crystal	symmetry	system	functional	calculated band gap [eV]	expt.
antifluorite Rb2O	Fm-3m	at 0.5 GPa	evGW@r2SCAN	3.59	-
D019 Ni₃In	-	spins alternating (0001) planes	OFR2	0.00	Ni3In (P63/mmc): band gap 0 eV (a metal, no gap)
NiPd₅C₂	C2	-	PBEsol	0.00	-
Ba₂Ca₂As₂O	I4/mmm	-	SCAN0	2.00	-